{"formula": "AgNb4", "sg": "I4/m, tetragonal", "xc": "BEEF-vdW", "volume [Å³/atom]": 18.4}
{"formula": "pyrite-type silica", "sg": "Pa-3, cubic", "xc": "AM05", "volume [Å³/atom]": 7.3, "expt.": "SiO2 (P3221): volume = 13.03 Å³/atom (diffraction)"}
{"formula": "C3SiTaV", "sg": "P3m1, trigonal", "xc": "DFT-r2SCAN", "volume [Å³/atom]": 12.0}
{"formula": "Li2AuBi", "sg": "Cmcm", "xc": "DFT-PBEsol", "volume [Å³/atom]": 20.3, "expt.": "Li2AuBi (F-43m): volume = 18.38 Å³/atom (diffraction)"}
{"formula": "Cd8Mg2S6Se3Te", "sg": "Pm, monoclinic", "case": "P = 2 GPa", "xc": "DFT-r2SCAN", "volume [Å³/atom]": 26.0}
{"formula": "Co2PtSi5Ti", "sg": "P3m1, trigonal", "xc": "PET-OMat-S (machine-learned potential)", "volume [Å³/atom]": 14.4}
{"formula": "C6H2Br4", "sg": "P21/c, monoclinic", "xc": "PET-MAD-S 1.6+D3(BJ) (machine-learned potential)", "volume [Å³/atom]": 18.0}
{"formula": "C7Si2Ti2W3", "sg": "R3m, rhombohedral", "case": "+1% axial strain in the [0001] direction", "xc": "DFT-r2SCAN", "volume [Å³/atom]": 12.3}